First-principles data

With HSE06, we obtain for BeCd3Se2Te2 (Pmm2) a calculated VBM–CBM gap of 1.60 eV.
With PBEsol+DMFT, we obtain for F₂HgMn (C2/m) a max. long-lived d moment (PM state) of 4.924 μ_B and a largest instantaneous d-electron local moment of 4.931 μ_B.
Calculations on MnAl (manganese aluminum) (Imma) (spin-polarized, FM) with HSE06 yield an average DOS within approximately ±0.4 eV of the Fermi level of 0.305 states/eV per atom, a spin polarization near EF of -29.42 % and a highest spin magnetic moment among all atomic sites of 3.404 μ_B. Experiment gives MnAl (τ, P4/mmm) an ordered moment of 1.94 μB (for Mn).
Calculations on IrCo5Ni4 (P3m1) (at 2.5 GPa) with PBEsol yield a net magnetic moment μ of 1.10 μ_B/atom.
Calculations on C7H4Br2Se (P21/m) with rVV10 yield a lowest q = 0 optical phonon frequency ν_opt (minus sign if imaginary) of 21.08 cm⁻¹.
Calculations on AsLa₄PTe₂ (Pmm2) with r2SCAN yield a distance from As to its farthest first-shell neighbor of 3.166 angstrom.
With PBEsol, we obtain for Al₂Co₆Fe₃In (Immm) a cell volume per atom of 11.7 Å³ per atom.
Calculations on monoclinic barium bismuthate (C2/m) ((001) biaxial strain, ε = +3%) with LDA (remark: doubtful: the gap is so narrow that the bands may be crossed or inverted) yield a calculated min. direct gap of 0.861 eV.
Calculations on Ca4AgGeN2 (Amm2) with LDA yield a calculated VBM–CBM gap of 0.00 eV.
With r2SCAN, we obtain for Li2ZnTi3O8 (P213) (-1.6% biaxial strain in the (001) plane) (remark: without LO-TO splitting) a highest phonon wavenumber at q = 0 (without LO–TO splitting) of 738 cm⁻¹.
With HSE06, we obtain for NbSi₂TaY₂ (P4̄m2) a cell volume per atom of 20.6 Å³ per atom.
Calculations on V2CrMo (P4/mmm) with PET-OMat-S (machine-learned potential) yield a C44 of 25.76 GPa, a Hill-averaged Poisson ratio of 0.399, a vL (polycrystal) of 6.010 km/s, an isotropic aggregate VS of 2.462 km/s and a Debye temperature ΘD from the average sound velocity of 348.6 K.
Calculations on L12 GaPt₃ (Pm3̄m) (under +6.75% shear between [110] and [001]) with HSE06 yield an average DOS within approximately ±0.2 eV of the Fermi level of 0.445 states/eV per atom and a ⟨vF⟩ of 5.402 10⁵ m/s.
With r2SCAN-L, we obtain for Mo₄Nb₃Ru₂ (P3̄m1) (remark: doubtful) an average DOS within approximately ±0.2 eV of the Fermi level of 1.024 states/eV per atom.
Calculations on Ba3ZnS4 (R-3c) with MACE-MPA-0 (machine-learned potential) yield a ΔHf of -1.74 eV/atom.
With r2SCAN+D3(BJ), we obtain for HfPt₂SSe₅ (P3m1) a calculated min. direct gap of 1.001 eV.
Calculations on Cd₂S₂SeTeZn₂ (Ama2) with PET-OMat-S (machine-learned potential) yield a compression modulus of 50 GPa.
With TM, we obtain for δ-Al₃Pd₂ (uniaxial strain ε = +2% along [11̄00]) an average DOS within approximately ±0.2 eV of the Fermi level of 0.244 states/eV per atom.
Calculations on Ag₂Co₅Ir (Amm2) with r2SCAN yield a ΔHf of 0.29 eV/atom.
Calculations on AsSe2 (C2/m) (at 4 GPa) with ωB97X yield a calculated min. direct gap of 5.267 eV.
Calculations on Hf2WSi3C6 (P3m1) with r2SCAN yield an average DOS within approximately ±0.4 eV of the Fermi level of 0.184 states/eV per atom.
With PET-OMat-S (machine-learned potential), we obtain for BaSnO3 (R-3) (at 20 GPa) a cell volume per atom of 14.1 Å³ per atom. Experimentally, BaSnO3 (Pm-3m) at ambient pressure has a volume of 13.87 Å³/atom (diffraction).
With r2SCAN+D3(BJ)-ATM, we obtain for orthorhombic Ag₃Sn (under +1.5% shear between [010] and [001]) an average DOS within approximately ±0.2 eV of the Fermi level of 0.267 states/eV per atom, an energy relative to the unstrained structure of 0.361 meV per atom and a stress in shear of 0.421 GPa.
With PET-MAD-S 1.6 (machine-learned potential), we obtain for Cl₂FSn (I4/mmm) a cell volume per atom of 30.2 Å³ per atom.
Calculations on Co₄FeMn₂Ni₅ (Pmm2) ((001) biaxial strain, ε = +3%) with BEEF-vdW yield an average DOS within approximately ±0.4 eV of the Fermi level of 1.177 states/eV per atom, a spin polarization near EF of -10.54 % and a highest spin magnetic moment among all atomic sites of 2.981 μ_B.
Calculations on BiO₅RbSr₂ (Immm) with r2SCAN (remark: doubtful) yield a directionally averaged hole effective mass (harmonic mean) of 2.629 m0.
Calculations on AsIn₂PS₆ (Pmmm) with PBEsol yield a ΔHf of -0.15 eV/atom.
With PBEsol, we obtain for CrPd₂ (Fmmm) a calculated VBM–CBM gap of 0.00 eV.
With PBEsol, we obtain for Al₅Mn₂Mo (I4/mmm) a net magnetic moment μ of 0.50 μ_B/atom.
With PBEsol, we obtain for Hf₃W (Immm) a compression modulus of 133 GPa.
Calculations on F₂I₄K₂Pb (I4/mmm) with SevenNet-l3i5 (machine-learned potential) yield a cell volume per atom of 35.9 Å³ per atom.
With PET-MAD-S 1.6 (machine-learned potential), we obtain for AsBa₄S₃ (Pm3̄m) ((111) biaxial strain, ε = +3.6%) an energy relative to the unstrained structure of 19.28 meV per atom and an average in-plane stress (tensile positive) of 2.396 GPa.